formula, space group, method, remark, maximum zone-center phonon frequency (no LO-TO splitting) [cm-1], measured
1T-VSe₂, -, RPBE, without LO-TO splitting, 322, -
cubic BAs, -, r2SCANh, without LO-TO splitting, 711, "highest zone-centre phonon 698 cm⁻¹ (zinc blende, single crystal, 294 K, Raman spectroscopy)"
rock-salt AgBr, Fm-3m, r2SCAN+rVV10, without LO-TO splitting, 92, "highest zone-centre phonon 85 cm⁻¹ (25 K, far-infrared reflection)"
ilmenite-type CoTiO₃, -, r2SCANh, without LO-TO splitting, 707, "highest zone-centre phonon 693 cm⁻¹ (ilmenite, single crystal, 300 K, polarized Raman scattering)"
Cs₂SO₄, "Pnma, no. 62", B3LYP, without LO-TO splitting, 1125, -
rock salt PbTe, "Fm3̄m, no. 225", rev-vdW-DF2, without LO-TO splitting, 38, "highest zone-centre phonon 31.69 cm⁻¹ (300 K, zone-centre TO phonon)"
geikielite (MgTiO3), R-3, r2SCAN0, without LO-TO splitting, 744, "highest zone-centre phonon 714 cm⁻¹ (powder, 293 K, Raman spectroscopy)"
rock-salt SrSe, Fm-3m, optB86b-vdW, without LO-TO splitting, 138, zone-centre TO phonon 141 cm⁻¹